Simulation summary

Al4PN2Sb (space group P3m1)
functional: SevenNet-0 (machine-learned potential)
lowest optical-branch frequency at the BZ center (negative for an imaginary mode): 34.12 cm⁻¹

Cu2AgPt (space group R3m)
functional: EAM (force field)
lowest optical-branch frequency at the BZ center (negative for an imaginary mode): 54.88 cm⁻¹

Hf2ZrS2Se4, sheet
functional: CHGNet 0.3.0 (machine-learned potential)
lowest optical-branch frequency at the BZ center (negative for an imaginary mode): 49.14 cm⁻¹

ReMoS4, nanosheet, strained +1.6% along both in-plane axes
functional: PET-OMAD-S (machine-learned potential)
lowest optical-branch frequency at the BZ center (negative for an imaginary mode): 96.32 cm⁻¹

Tl2SiF6 (space group Fm-3m), -2% biaxial strain in the (111) plane
functional: GGA-PBEsol
lowest optical-branch frequency at the BZ center (negative for an imaginary mode): 43.46 cm⁻¹
relative permittivity ε_r (electronic contribution, averaged over directions): 2.682
polarization-averaged long-wavelength refractive index: 1.638
linear birefringence (e-ray index minus o-ray index): -0.004
experiment: unstrained Tl2SiF6 (Fm-3m): refractive index 1.546 (powder, at 589 nm, grain immersion in white light)

cubic barium metatitanate, P = 4 GPa
functional: DFT-LDA
lowest optical-branch frequency at the BZ center (negative for an imaginary mode): -91.49 cm⁻¹

L12 tantalum trialuminide
functional: SevenNet-0 (machine-learned potential)
lowest optical-branch frequency at the BZ center (negative for an imaginary mode): 161.6 cm⁻¹

Cd3SeTe2 (space group P-3m1)
functional: PET-OMAD-S (machine-learned potential)
lowest optical-branch frequency at the BZ center (negative for an imaginary mode): 28.93 cm⁻¹

dilithium chromate (space group Cmcm)
functional: PET-OMAD-S (machine-learned potential)
lowest optical-branch frequency at the BZ center (negative for an imaginary mode): 80.42 cm⁻¹

ordered AlAs0.75Sb0.25 (space group Cm)
functional: SevenNet-0+D3(BJ) (machine-learned potential)
lowest optical-branch frequency at the BZ center (negative for an imaginary mode): 65.39 cm⁻¹

MoSeTe (space group P-6m2), +2.25% uniaxial strain along [1-100]
functional: MACE-MPA-0+D3(BJ) (machine-learned potential)
lowest optical-branch frequency at the BZ center (negative for an imaginary mode): 20.12 cm⁻¹

L10 CuNi, -2.4% isotropic strain within the (001) plane
functional: GGA-PBEsol
lowest optical-branch frequency at the BZ center (negative for an imaginary mode): 190.4 cm⁻¹

ZnMg2O3 (space group P-3m1), +2% isotropic strain within the (0001) plane
functional: PET-OMat-S (machine-learned potential)
lowest optical-branch frequency at the BZ center (negative for an imaginary mode): 125.7 cm⁻¹

GaScO3 (space group Cm)
functional: r²SCAN
lowest optical-branch frequency at the BZ center (negative for an imaginary mode): 64.41 cm⁻¹

AlMo2Ru (space group Fm-3m)
functional: MACE-MPA-0 (machine-learned potential)
lowest optical-branch frequency at the BZ center (negative for an imaginary mode): -48.69 cm⁻¹

ordered Mg0.5Zn0.5O (space group P-4m2), [110], [001] shear strain component = +3.6%
functional: GGA-PBEsol
lowest optical-branch frequency at the BZ center (negative for an imaginary mode): 111.1 cm⁻¹